Calculated properties

| Formula | Symmetry | System | Theory | Remark | Result | observed |
|---|---|---|---|---|---|---|
| Ta5Ru | Cmmm | [010], [100] shear strain component = +1.5% | DFT-LDA | - | electronic DOS in a window of about ±0.2 eV centered on the Fermi energy 0.744 states/eV per atom | - |
| La2Ni3 | Cmce | uniaxial [001] strain of +2% | MS2 | - | electronic DOS in a window of about ±0.2 eV centered on the Fermi energy 0.795 states/eV per atom | - |
| Mo5Cr3 | Cmmm | - | DFT-LDA | - | electronic DOS in a window of about ±0.2 eV centered on the Fermi energy 0.711 states/eV per atom | - |
| Ta3Ti5 | R32 | - | r2SCAN meta-GGA | - | electronic DOS in a window of about ±0.2 eV centered on the Fermi energy 1.399 states/eV per atom | - |
| OsSe4 | C2/m | - | optB86b-vdW | - | electronic DOS in a window of about ±0.2 eV centered on the Fermi energy 0.327 states/eV per atom | - |
| SnPtS2Te2 | P2/m | +2.4% (001) biaxial strain, out-of-plane dimension fixed | SCAN | - | electronic DOS in a window of about ±0.2 eV centered on the Fermi energy 0.111 states/eV per atom | - |
| SmBi2O4Cl | P4/mmm | - | SOGGA | - | electronic DOS in a window of about ±0.2 eV centered on the Fermi energy 0.752 states/eV per atom; spin polarization near the Fermi level 99.28 %; max. atomic spin moment ms 4.974 μ_B | - |
| PtPd2Zn6 | C2/m | -0.75% biaxial strain in the (001) plane | BEEF-vdW | - | electronic DOS in a window of about ±0.2 eV centered on the Fermi energy 0.258 states/eV per atom | - |
| InAl2BP4 | Imm2 | - | N12 | doubtful: the average over energy may be far from the value at the Fermi level itself, and can even change the other way | electronic DOS in a window of about ±0.2 eV centered on the Fermi energy 0.368 states/eV per atom | - |
| In3P2Sb | I4/mmm | - | HSE06 hybrid DFT | - | electronic DOS in a window of about ±0.2 eV centered on the Fermi energy 0.397 states/eV per atom | - |
| Ag2NiCu2Al5 | Cm | - | DFT (PBEsol) | - | electronic DOS in a window of about ±0.2 eV centered on the Fermi energy 0.231 states/eV per atom | - |
| β-Co | - | uniaxial [001] strain of -1% | MGGAC | - | electronic DOS in a window of about ±0.2 eV centered on the Fermi energy 0.590 states/eV per atom; ⟨vF⟩ 5.457 10⁵ m/s; spin polarization near the Fermi level -57.96 %; max. atomic spin moment ms 1.886 μ_B | Co (cubic close-packed (fcc), nanocrystalline, Fm-3m): ordered moment = 1.8 μB (film, 21.6 nm, for Co, 300 K, SQUID magnetometry) |
| Sc3CoIn2 | P4/mmm | pressurized to 5 GPa | DFT (PBEsol) | - | electronic DOS in a window of about ±0.2 eV centered on the Fermi energy 0.579 states/eV per atom; orbital magnetic moment of the most magnetic element 0.027 μ_B; spin polarization near the Fermi level -0.49 % | - |
| MgHf2N | C2/m | - | r²SCAN+rVV10 | - | electronic DOS in a window of about ±0.2 eV centered on the Fermi energy 0.505 states/eV per atom; ⟨vF⟩ 3.973 10⁵ m/s | - |
| Ta4Ni | I4/m | using the Ta4Pd cell parameters | HSE06 hybrid DFT | - | electronic DOS in a window of about ±0.2 eV centered on the Fermi energy 0.837 states/eV per atom | - |
| LaAu6Si2 | P4/mmm | - | r2SCAN meta-GGA | - | electronic DOS in a window of about ±0.2 eV centered on the Fermi energy 0.368 states/eV per atom | - |
| Hf3S3Se2Te | Cm | on the lattice of Mo3S3Se2Te | r²SCAN+D3(BJ) | - | electronic DOS in a window of about ±0.2 eV centered on the Fermi energy 0.365 states/eV per atom | - |
| Ti4C3Bi | R-3m | - | optPBE-vdW | - | electronic DOS in a window of about ±0.2 eV centered on the Fermi energy 0.713 states/eV per atom | - |
| PdPtNi4B2 | Amm2 | - | HSE06 hybrid DFT | doubtful: it relaxed to a cell whose proportions differ from the given one's by over 8% | electronic DOS in a window of about ±0.2 eV centered on the Fermi energy 0.321 states/eV per atom | - |
| Ta3MoN2 | P3m1 | +3% (0001) biaxial strain, out-of-plane dimension fixed | rMS-RPBEl | - | electronic DOS in a window of about ±0.2 eV centered on the Fermi energy 0.523 states/eV per atom; elastic strain energy 36.91 meV per atom; average in-plane normal stress (+ tensile, − compressive) 14.67 GPa | - |
| Mn2Co3Au3 | Pmmm | using the Mn2Pd3Au3 cell parameters | HISS | doubtful: the cell isn't fully relaxed | electronic DOS in a window of about ±0.2 eV centered on the Fermi energy 0.357 states/eV per atom; spin polarization near the Fermi level -35.33 %; max. atomic spin moment ms 4.430 μ_B | - |
| CrP | I41md | - | DFT (PBEsol) | - | electronic DOS in a window of about ±0.2 eV centered on the Fermi energy 0.965 states/eV per atom; ⟨vF⟩ 2.297 10⁵ m/s | - |
| Sc4Ir3 | R-3m | uniaxial [11-20] strain of +0.5% | r2SCAN meta-GGA | - | electronic DOS in a window of about ±0.2 eV centered on the Fermi energy 0.583 states/eV per atom; elastic strain energy 0.202 meV per atom; uniaxial tensile stress (negative in compression) 0.659 GPa | - |
| MnCu2Ga | F-43m | - | r²SCAN-L | - | electronic DOS in a window of about ±0.2 eV centered on the Fermi energy 0.355 states/eV per atom; ⟨vF⟩ 7.137 10⁵ m/s; spin polarization near the Fermi level -7.63 %; max. atomic spin moment ms 3.508 μ_B; total-energy difference E − E_Fm-3m 17.99 meV per atom | - |